| compound | symmetry | system | functional | remark | result | measured |
|---|---|---|---|---|---|---|
| tetragonal Al<sub>4</sub>GeSb<sub>2</sub>Se | I-42m | - | GGA-PBEsol | - | C13 41.98 GPa; C33 83.50 GPa; C44 37.52 GPa; Poisson's ratio ν<sub>H</sub> in the Hill approximation 0.275; aggregate compressional wave velocity V<sub>P</sub> 4.904 km s⁻¹; polycrystalline transverse sound velocity 2.730 km s⁻¹ | - |
| V2PdCu | P4/mmm | - | r2SCAN meta-GGA | - | C13 151.6 GPa; C33 296.9 GPa; C44 117.8 GPa; Poisson's ratio ν<sub>H</sub> in the Hill approximation 0.334 | - |
| tetragonal CaIn<sub>2</sub>Pb | P4/mmm | - | HSE06 hybrid DFT | - | C13 30.73 GPa; C33 63.63 GPa; C44 21.08 GPa; Poisson's ratio ν<sub>H</sub> in the Hill approximation 0.301; aggregate compressional wave velocity V<sub>P</sub> 3.011 km s⁻¹; polycrystalline transverse sound velocity 1.606 km s⁻¹ | - |
| rhombohedral CrMo<sub>2</sub>C<sub>2</sub> | R-3m | - | GGA-PBEsol | - | C13 240.2 GPa; C33 424.8 GPa; C44 110.5 GPa; highest spin moment of any atom 1.149 Bohr magnetons; Poisson's ratio ν<sub>H</sub> in the Hill approximation 0.330; aggregate compressional wave velocity V<sub>P</sub> 7.195 km s⁻¹ | - |
| tetragonal YCo<sub>2</sub>Sb<sub>2</sub> | I4/mmm | - | r2SCAN meta-GGA | - | C13 83.66 GPa; C33 171.0 GPa; C44 43.87 GPa; highest spin moment of any atom 0.984 Bohr magnetons; orbital magnetic moment of the most magnetic element 0.054 Bohr magnetons; Poisson's ratio ν<sub>H</sub> in the Hill approximation 0.328 | - |
| rhombohedral ZnSnO<sub>3</sub> | R32 | - | DFT-LDA | - | C13 126.1 GPa; C33 254.2 GPa; C44 60.70 GPa; Poisson's ratio ν<sub>H</sub> in the Hill approximation 0.348; aggregate compressional wave velocity V<sub>P</sub> 6.266 km s⁻¹; polycrystalline transverse sound velocity 3.022 km s⁻¹ | - |
| trigonal Co<sub>3</sub>NiAl<sub>4</sub> | P3m1 | - | rVV10 | - | C13 92.45 GPa; C33 187.4 GPa; C44 40.74 GPa; highest spin moment of any atom 1.344 Bohr magnetons; Poisson's ratio ν<sub>H</sub> in the Hill approximation 0.338; aggregate compressional wave velocity V<sub>P</sub> 5.871 km s⁻¹ | - |
| LiAlS2 | I-42d | - | r2SCAN meta-GGA | - | C13 43.31 GPa; C33 67.50 GPa; C44 37.95 GPa; Poisson's ratio ν<sub>H</sub> in the Hill approximation 0.289; aggregate compressional wave velocity V<sub>P</sub> 6.304 km s⁻¹; polycrystalline transverse sound velocity 3.436 km s⁻¹ | - |
| Ga3AlBP5 | R3m | - | r2SCAN meta-GGA | - | C13 46.06 GPa; C33 220.2 GPa; C44 55.71 GPa; Poisson's ratio ν<sub>H</sub> in the Hill approximation 0.239; empirical Vickers hardness estimate 9.132 GPa; aggregate compressional wave velocity V<sub>P</sub> 7.019 km s⁻¹ | - |
| tetragonal Mn<sub>2</sub>NiGaN | P4/mmm | - | GGA-PBEsol | - | C13 120.1 GPa; C33 339.3 GPa; C44 65.09 GPa; highest spin moment of any atom 1.607 Bohr magnetons; magnetocrystalline anisotropy energy E<sub>MCA</sub> (positive favors an easy axis) -0.002 meV/atom; MAE density (easy axis if positive) -0.026 MJ/m³ | - |
| trigonal NaRhS<sub>2</sub> | P-3m1 | - | GGA-PBEsol | - | C13 41.43 GPa; C33 96.57 GPa; C44 28.19 GPa; Poisson's ratio ν<sub>H</sub> in the Hill approximation 0.283; aggregate compressional wave velocity V<sub>P</sub> 5.232 km s⁻¹; polycrystalline transverse sound velocity 2.876 km s⁻¹ | - |
| tetragonal AlTaN<sub>2</sub>O | P4mm | at 10 GPa | HSE12s+SOC | - | C13 114.4 GPa; C33 100.3 GPa; C44 25.53 GPa; Poisson's ratio ν<sub>H</sub> in the Hill approximation 0.307; aggregate compressional wave velocity V<sub>P</sub> 5.559 km s⁻¹; polycrystalline transverse sound velocity 2.936 km s⁻¹ | - |
| tetragonal ZrIr | P4/mmm | - | r2SCAN meta-GGA | - | C13 177.5 GPa; C33 315.6 GPa; C44 54.18 GPa; Poisson's ratio ν<sub>H</sub> in the Hill approximation 0.379; aggregate compressional wave velocity V<sub>P</sub> 4.567 km s⁻¹; polycrystalline transverse sound velocity 2.019 km s⁻¹ | - |
| tetragonal MgNa<sub>2</sub>SnTe<sub>4</sub> | I-4 | - | r2SCAN meta-GGA | doubtful: it relaxed to a cell whose proportions differ from the given one's by over 8% | C13 18.85 GPa; C33 16.37 GPa; C44 10.08 GPa; Poisson's ratio ν<sub>H</sub> in the Hill approximation 0.371; aggregate compressional wave velocity V<sub>P</sub> 2.591 km s⁻¹; polycrystalline transverse sound velocity 1.175 km s⁻¹ | - |
| anti-CdI2-type CW<sub>2</sub> | - | - | GGA-PBEsol | - | C13 263.9 GPa; C33 558.8 GPa; C44 177.5 GPa; Poisson's ratio ν<sub>H</sub> in the Hill approximation 0.285; aggregate compressional wave velocity V<sub>P</sub> 5.726 km s⁻¹; polycrystalline transverse sound velocity 3.142 km s⁻¹ | CW2 (P-31m): Poisson's ratio 0.286 (polycrystal) |
| tetragonal CsRbBa<sub>2</sub>P<sub>2</sub> | P-4m2 | - | r2SCAN meta-GGA | - | C13 13.21 GPa; C33 42.16 GPa; C44 3.25 GPa; Poisson's ratio ν<sub>H</sub> in the Hill approximation 0.369; aggregate compressional wave velocity V<sub>P</sub> 2.896 km s⁻¹; polycrystalline transverse sound velocity 1.320 km s⁻¹ | - |
| tetragonal LiNi<sub>2</sub>Al | P4/mmm | - | GGA-PBEsol | - | C13 91.88 GPa; C33 130.2 GPa; C44 89.87 GPa; Poisson's ratio ν<sub>H</sub> in the Hill approximation 0.303 | - |
| TiCuAl2 | P4/mmm | - | GGA-PBEsol | - | C13 99.93 GPa; C33 171.7 GPa; C44 111.8 GPa; Poisson's ratio ν<sub>H</sub> in the Hill approximation 0.257; aggregate compressional wave velocity V<sub>P</sub> 6.815 km s⁻¹; polycrystalline transverse sound velocity 3.895 km s⁻¹ | - |
| rhombohedral InB<sub>6</sub>As<sub>7</sub> | R3 | - | GGA-PBEsol | - | C13 46.01 GPa; C33 275.7 GPa; C44 86.95 GPa; Poisson's ratio ν<sub>H</sub> in the Hill approximation 0.184; empirical Vickers hardness estimate 14.42 GPa; aggregate compressional wave velocity V<sub>P</sub> 6.708 km s⁻¹ | - |
| rhombohedral MgLa<sub>2</sub>SiS<sub>6</sub> | R-3 | - | GAM | - | C13 29.88 GPa; C33 95.56 GPa; C44 11.35 GPa; Poisson's ratio ν<sub>H</sub> in the Hill approximation 0.363; aggregate compressional wave velocity V<sub>P</sub> 4.404 km s⁻¹; polycrystalline transverse sound velocity 2.043 km s⁻¹ | - |
| MnCo2InN | P4/mmm | - | GGA-PBEsol | - | C13 84.94 GPa; C33 181.2 GPa; C44 53.55 GPa; highest spin moment of any atom 2.161 Bohr magnetons; magnetocrystalline anisotropy energy E<sub>MCA</sub> (positive favors an easy axis) -0.052 meV/atom; MAE density (easy axis if positive) -0.752 MJ/m³ | - |
| rhombohedral Al<sub>6</sub>Si<sub>5</sub> | R-3c | - | r2SCAN meta-GGA | - | C13 43.54 GPa; C33 178.8 GPa; C44 45.02 GPa; Poisson's ratio ν<sub>H</sub> in the Hill approximation 0.244; aggregate compressional wave velocity V<sub>P</sub> 7.932 km s⁻¹; polycrystalline transverse sound velocity 4.615 km s⁻¹ | - |
| trigonal Ir<sub>2</sub>Pt | P-3m1 | - | GGA-PBEsol | - | C13 215.8 GPa; C33 603.6 GPa; C44 157.1 GPa; Poisson's ratio ν<sub>H</sub> in the Hill approximation 0.291; aggregate compressional wave velocity V<sub>P</sub> 5.097 km s⁻¹; polycrystalline transverse sound velocity 2.768 km s⁻¹ | - |
| tetragonal K<sub>2</sub>InH<sub>5</sub> | P4/mmm | - | r2SCAN meta-GGA | - | C13 9.19 GPa; C33 60.81 GPa; C44 9.93 GPa; Poisson's ratio ν<sub>H</sub> in the Hill approximation 0.247; aggregate compressional wave velocity V<sub>P</sub> 3.725 km s⁻¹; polycrystalline transverse sound velocity 2.159 km s⁻¹ | - |
| tetragonal IrPd | I4<sub>1</sub>/amd | - | GGA-PBEsol | - | C13 228.8 GPa; C33 447.2 GPa; C44 158.4 GPa; Poisson's ratio ν<sub>H</sub> in the Hill approximation 0.305; aggregate compressional wave velocity V<sub>P</sub> 5.213 km s⁻¹; polycrystalline transverse sound velocity 2.759 km s⁻¹ | - |
| Rb2SrF2I2 | I4/mmm | on the lattice of Rb2CaF2I2 | r2SCAN meta-GGA | - | C13 9.08 GPa; C33 41.37 GPa; C44 9.45 GPa; Poisson's ratio ν<sub>H</sub> in the Hill approximation 0.264; aggregate compressional wave velocity V<sub>P</sub> 3.438 km s⁻¹; polycrystalline transverse sound velocity 1.946 km s⁻¹ | - |
| tetragonal ordered KBr<sub>0.5</sub>I<sub>0.5</sub> | P4/mmm | - | GGA-PBEsol | - | C13 4.00 GPa; C33 33.41 GPa; C44 4.03 GPa; Poisson's ratio ν<sub>H</sub> in the Hill approximation 0.282; aggregate compressional wave velocity V<sub>P</sub> 2.768 km s⁻¹; polycrystalline transverse sound velocity 1.525 km s⁻¹ | - |
| trigonal Cs<sub>2</sub>AgCoCl<sub>6</sub> | P-3m1 | - | DFT-LDA | - | C13 1.48 GPa; C33 31.56 GPa; C44 2.73 GPa; Poisson's ratio ν<sub>H</sub> in the Hill approximation 0.290 | - |
| rhombohedral Rb<sub>2</sub>KAg<sub>3</sub>Sb<sub>2</sub> | R-3m | - | GGA-PBEsol | - | C13 12.48 GPa; C33 38.55 GPa; C44 8.72 GPa; Poisson's ratio ν<sub>H</sub> in the Hill approximation 0.330; aggregate compressional wave velocity V<sub>P</sub> 2.451 km s⁻¹; polycrystalline transverse sound velocity 1.235 km s⁻¹ | - |
| tetragonal CsNaMg<sub>2</sub>P<sub>2</sub> | P4mm | - | GGA-PBEsol | - | C13 13.11 GPa; C33 26.98 GPa; C44 6.26 GPa; Poisson's ratio ν<sub>H</sub> in the Hill approximation 0.260; aggregate compressional wave velocity V<sub>P</sub> 3.871 km s⁻¹; polycrystalline transverse sound velocity 2.204 km s⁻¹ | - |
| tetragonal ZrCd<sub>2</sub>Sb | I-4m2 | on the lattice of ZrZn2Sb | GGA-PBEsol | - | C13 118.5 GPa; C33 285.9 GPa; C44 82.31 GPa; Poisson's ratio ν<sub>H</sub> in the Hill approximation 0.314 | - |
| tetragonal La<sub>3</sub>Ga | P4/mmm | - | r2SCAN meta-GGA | - | C13 26.49 GPa; C33 25.47 GPa; C44 26.87 GPa; Poisson's ratio ν<sub>H</sub> in the Hill approximation 0.306; aggregate compressional wave velocity V<sub>P</sub> 2.654 km s⁻¹; polycrystalline transverse sound velocity 1.404 km s⁻¹ | - |